Hf2ZrS2Se4 (Cm, No. 8), pressurized to 4 GPa
functional: r2SCAN+D3(BJ)
first-shell Zr bond distance (max.): 2.681 Å
volume strain εV: -8.662 %

vacancy-ordered double perovskite Cs2PtCl6, +1% uniaxial strain parallel to [111]
functional: GW (G₀W₀@PBE)
calculated band gap: 4.4 eV
expt.: unstrained Cs2PtCl6 (Fm-3m): optical gap 2.16 eV (powder)

MoTi2Se6 (C2/m), on the lattice of MoSn2Se6
functional: rVV10
N(E) within ~0.2 eV of EF: 0.503 states/eV per atom
spin polarization around the Fermi energy: 68.27 %
largest on-site spin moment: 1.495 μB

1T-VCl2
functional: PET-OMat-S+D3(BJ) (machine-learned potential)
remark: not the ground state
Voigt–Reuss–Hill shear modulus: 13.02 GPa
Young's modulus (Voigt–Reuss–Hill average): 31.91 GPa
second-order elastic constant C11: 78.18 GPa
second-order elastic constant C12: 10.04 GPa
second-order elastic constant C13: 9.44 GPa
second-order elastic constant C33: 13.93 GPa

ordered Cd0.5Hg0.5S (R3m, No. 160), -1.2% biaxial strain parallel to (0001)
functional: PBEsol+D3(BJ)
remark: doubtful: the gap is so narrow that the bands may be crossed or inverted
calculated smallest direct gap: 0.027 eV

SnSTe (F-43m, No. 216)
functional: LDA
N(E) within ~0.4 eV of EF: 0.369 states/eV per atom

Ti3ReS5Se3 (P3m1, No. 156)
functional: optB88-vdW
calculated band gap: 0.0 eV

lead iron tin oxide PbFe2SnO6 (Fm-3m, No. 225)
functional: PBE
N(E) within ~0.2 eV of EF: 0.386 states/eV per atom
spin polarization around the Fermi energy: -2.70 %
largest on-site spin moment: 2.724 μB